| Compound | Symmetry | Case | measured | Theory | Result |
|---|---|---|---|---|---|
| cubic Sc$_{4}$MgCu$_{3}$ | Im$\bar{3}$m, cubic | - | - | r2SCAN | shear modulus 44 GPa; Young's modulus 112 GPa |
| rhombohedral Ni$_{3}$Al$_{2}$Si$_{3}$ | R$\bar{3}$m, rhombohedral | (0001) slab, no spin | - | r2SCAN | surface energy 1.57 J/m² |
| orthorhombic BaZn$_{2}$AsN | Cmcm, orthorhombic | - | - | r2SCAN | formation energy -0.53 eV per atom |
| Nb4KrF22 | P1 | - | - | HSE06 | theoretical least direct gap 5.55 eV |
| monoclinic MgZn$_{7}$Ge$_{4}$O$_{16}$ | P2, monoclinic | - | - | HSE06 | theoretical band gap 3.85 eV |
| monoclinic Rb$_{3}$Bi$_{2}$V$_{3}$O$_{12}$ | C2/c, monoclinic | - | - | r2SCAN | volume 16.6 Å³ per atom |
| tetragonal Sr$_{2}$IrTaO$_{6}$ | I4/m, tetragonal | - | - | HSE06 | theoretical band gap 3.01 eV |
| monoclinic BaBiTe$_{2}$F | P2$_{1}$/m, monoclinic | - | - | vdW-DF3-opt2 | net magnetic moment 0.00 μB per atom |
| AcAl2 | I41/amd | (101) surface | - | r2SCAN | work function 2.77 eV |
| NaBi2 | P-421m | - | - | r2SCAN+rVV10 | formation energy -0.13 eV per atom |
| orthorhombic AgBi$_{3}$ | Imm2, orthorhombic | (031) slab | - | r2SCAN+rVV10 | surface energy 0.47 J/m² |
| ZrIrPt2 | P4/mmm | (221) surface | - | r2SCAN | work function 4.59 eV |
| CsZr4N5 | R-3m | (0001) surface | - | r2SCAN+rVV10 | surface energy 0.31 J/m² |
| triclinic CuMgHfNb$_{7}$O$_{21}$ | P1, triclinic | - | - | r2SCAN | volume 11.1 Å³ per atom |
| orthorhombic ScCoSi | Pnma, orthorhombic | - | - | PBEsol | density 5.16 g/cm³; states at Fermi level 0.50 per eV per atom |
| orthorhombic VMo$_{2}$C$_{2}$ | Cmcm, orthorhombic | - | - | r2SCAN | net magnetic moment 0.00 μB per atom |
| ZnTiN2 | Pna21 | - | - | r2SCAN | net magnetic moment 0.00 μB per atom |
| orthorhombic Hf$_{4}$ZnN$_{2}$ | Cmcm, orthorhombic | (023) slab | - | r2SCAN | surface energy 2.14 J/m² |
| tetragonal CaYNiGa$_{3}$ | I$\bar{4}$m2, tetragonal | pH: 7 | - | a Pourbaix diagram (r2SCAN, with tabulated energies of ions and oxides) | driving force to decompose in water at pH 7 and 1.23 V 5.30 eV per atom; share of its atoms other than O and H that dissolve or leave as gas at pH 7 and 1.23 V 33 %; volume of the solids with oxygen that it turns into at pH 7 and 1.23 V, over its own 0.8 |
| triclinic Ba$_{7}$Sr$_{6}$Cd(O$_{2}$)$_{14}$ | P$\bar{1}$, triclinic | - | - | r2SCAN | shear modulus 37 GPa; Young's modulus 95 GPa |
| cubic SiTe$_{2}$ | I$\bar{4}$3m, cubic | no spin | - | r2SCAN+rVV10 | volume 41.7 Å³ per atom |
| monoclinic W$_{5}$Ni$_{2}$Rh$_{3}$Ir$_{6}$ | Pm, monoclinic | - | - | r2SCAN | net magnetic moment 0.00 μB per atom |
| Ta2N | P-31m | (11-21) surface, slab: large | - | r2SCAN | adsorption energy of H by r2SCAN -1.30 eV; adsorption energy of N by r2SCAN -2.94 eV; adsorption energy of H less that of N by r2SCAN 1.64 eV |
| triclinic Mn$_{13}$Ge$_{2}$ | P$\bar{1}$, triclinic | - | - | r2SCAN | net magnetic moment 0.00 μB per atom |
| monoclinic Se$_{4}$O$_{7}$ | P2$_{1}$, monoclinic | - | - | G0W0 with the Bethe-Salpeter equation (from r2SCAN) | energy of the lowest direct exciton by G0W0 and the Bethe-Salpeter equation 3.01 eV; theoretical binding energy of the exciton that the optical gap counts 1.07 eV |
| Cu5Sb4Te5 | Imm2 | - | - | r2SCAN | volume 28.0 Å³ per atom |
| triclinic Bi$_{16}$CuZr$_{15}$O$_{56}$ | P1, triclinic | - | - | r2SCAN | formation energy -2.47 eV per atom |
| monoclinic NiHfO$_{4}$ | P2/c, monoclinic | - | - | HSE06 | theoretical band gap 1.48 eV |
| orthorhombic RuSi | Pnma, orthorhombic | - | RuSi (phase not stated): formation enthalpy -67 kJ/mol (298 K) | r2SCAN+rVV10 | formation energy -0.58 eV per atom |
| orthorhombic Nb$_{4}$Rh$_{17}$Te$_{4}$ | C222, orthorhombic | - | - | r2SCAN | bulk modulus 115 GPa |
| orthorhombic Hf$_{3}$Pt$_{2}$B$_{4}$ | Immm, orthorhombic | - | - | r2SCAN | formation energy -1.02 eV per atom |
| rhombohedral Ca$_{2}$Pd$_{6}$Si | R$\bar{3}$m, rhombohedral | (10$\bar{1}$1) slab | - | LDA | surface energy 1.53 J/m² |